Computed values

Crystal; Symmetry; System; Functional; Remark; Result; measured
monoclinic Ta2PdS6; C2/m; +1.5% equibiaxial strain in (001); rev-vdW-DF2; -; density of states N(E) averaged over approximately E_F ± 0.2 eV 0.106 states/eV per atom; -
trigonal Fe2N; P-31m; -; LDA; -; "density of states N(E) averaged over approximately E_F ± 0.2 eV 1.119 states/eV per atom; spin polarisation near the Fermi level -45.04 %; largest on-site spin moment 1.173 μ_B"; Fe2N (Pbcn): ordered moment 0.06 μB (for Fe, average moment per Fe)
monoclinic Ge2C3; C2/m; in the Si2C3 lattice; r²SCAN; -; m_e* 0.53 m_e; -
rhombohedral NaVS2; R3m; uniaxial strain ε = -2% along [11-20]; SevenNet-0 (machine-learned potential); not the ground state; volume 18 Å^3/atom; unstrained NaVS2 (R3m): volume 16.98 Å³/atom (diffraction)
trigonal BaTiO3; P3m1; -; HSE; -; calculated minimum direct energy gap 3.414 eV; BaTiO3 (tetragonal, P4mm): smallest direct gap 3.13 eV (single crystal, 298 K, from k^2 extrapolation, optical absorption edge)
CaNa2Se2; P-3m1; -; r²SCAN; -; ΔE_f -1.6 eV/atom; -
trigonal NaGaW2O8; P-3m1; -; MS0; -; volume 15 Å^3/atom; -
Hg2PoTe; P4/mmm; +1% uniaxial strain along [110]; PET-MAD-S 1.6 (machine-learned potential); -; volume 29 Å^3/atom; -
tetragonal SrIr2Si2; I4/mmm; -; PET-OMAD-S (machine-learned potential); -; "G_H 86.04 GPa; Young's modulus (Voigt–Reuss–Hill average) 206.7 GPa; single-crystal elastic constant C11 261.8 GPa; single-crystal elastic constant C12 94.67 GPa; single-crystal elastic constant C13 62.94 GPa; single-crystal elastic constant C33 137.7 GPa"; -
orthorhombic Mn2Ni4PtPd; Pmmm; +0.75% equibiaxial strain in (001); GGA-PBEsol; -; calculated energy band gap 0.0 eV; -
Y2Cu2Al; Cmmm; -; AM05; doubtful: it includes the strain energy of another functional's geometry; ΔE_f -0.3 eV/atom; -
trigonal HfZr2SiC4; P3m1; pressurized to 2.5 GPa; TASK; doubtful; directional harmonic mean hole mass ⟨1/m_h*⟩⁻¹ 1.025 m_e; -
tetragonal V8Ta; I4/mmm; +0.75% equibiaxial strain in (001); r²SCAN; -; "density of states N(E) averaged over approximately E_F ± 0.2 eV 1.555 states/eV per atom; strain energy per atom 1.217 meV/atom; half-trace of the in-plane stress tensor (compression negative) 2.010 GPa"; -
Mg4RuAu3; P4/mmm; -; LDA; -; density of states N(E) averaged over approximately E_F ± 0.2 eV 0.550 states/eV per atom; -
cubic Ti3Te; Pm-3n; uniaxial strain ε = +2% along [001]; MS-PBEl; -; volume 18 Å^3/atom; -
tetragonal CuGa2PSe2; I-4m2; -; PET-MAD-S 1.6 (machine-learned potential); -; "G_H 33.81 GPa; Young's modulus (Voigt–Reuss–Hill average) 87.03 GPa; single-crystal elastic constant C11 120.6 GPa; single-crystal elastic constant C12 29.70 GPa; single-crystal elastic constant C13 53.53 GPa; single-crystal elastic constant C33 99.04 GPa"; -